Simulation summary

HSE run on Fe2Ni2OsIr7 in Cmm2, no. 35 finished: computed energy gap = 0.00 eV
r²SCAN run on MnNi7 in P-6m2, no. 187 finished: volume per atom = 10.9 Å³ per atom
HSE run on Fe3MnSi4 in R3, no. 146 finished: electronic density of states near the Fermi level (within about 0.2 eV) = 0.133 states/eV per atom, spin polarization around the Fermi energy = 55.93 %, largest local spin magnetic moment μ_spin = 3.269 Bohr magnetons
r²SCAN run on Nb5Fe in C2/m, no. 12 finished: net magnetization = 0.06 μ_B/atom
MACE-MPA-0 (machine-learned potential) run on BeZnSeTe in Pmm2, no. 25, under biaxial strain of -1% in the (010) plane finished: strain energy per atom = 1.803 meV/atom, mean biaxial stress (tension positive) = -1.246 GPa
r2SCAN-L run on L12 FePd3, P = 7.5 GPa finished: electronic density of states near the Fermi level (within about 0.2 eV) = 0.772 states/eV per atom, spin polarization around the Fermi energy = -54.62 %, largest local spin magnetic moment μ_spin = 3.291 Bohr magnetons [measured: FePd3 (Pm-3m): ordered moment 3 μB (for Fe, a preliminary value, reduced to 0 K, by neutron diffraction, on an ordered as-cast sample)]
r2SCAN+D4+SOC run on K3Rb3H4Cl2 in C2, no. 5 finished: electron effective mass = 0.64 m0
PBEsol+DMFT run on VMnFeSn in F-43m finished: largest screened d-shell local moment in the paramagnetic phase = 0.218 Bohr magnetons, largest unscreened (instantaneous) d-shell local moment = 1.936 Bohr magnetons, effective mass enhancement = 1.359
MACE-MPA-0 (machine-learned potential) run on Ta2Nb2VC5 in R3m, +1.5% biaxial strain in the (0001) plane finished: volume per atom = 11.1 Å³ per atom
GGA-PBEsol run on Sn2Ge3S2Se3 in R3m, no. 160 (remark: doubtful: it relaxed to a cell whose proportions differ from the given one's by over 8%) finished: volume per atom = 22.5 Å³ per atom
r²SCAN run on BaAuCdGe2 in I-4m2, no. 119 finished: volume per atom = 23.7 Å³ per atom
r²SCAN run on Cs2AgCoCl6 in P-3m1, no. 164 finished: computed energy gap = 1.12 eV